Task: estimate the PBEsol result for MgZn5O6 [P3m1] (+1% biaxial strain in the (0001) plane).
Answer: volume 12.0 Å³/atom

Task: estimate the PBEsol result for B20 MnGe (biaxially strained by +1.5% in the (001) plane).
Answer: density of states within about 0.2 eV of the Fermi level 0.568 states/eV per atom, spin polarisation near the Fermi level -5.00 %, largest spin moment on one atom 2.068 μB, energy relative to the unstrained cell 4.777 meV/atom and mean in-plane stress, positive in tension 4.362 GPa
As measured, unstrained MnGe (B20, P213) has an ordered moment of 1.81 μB (for Mn, neutron powder diffraction).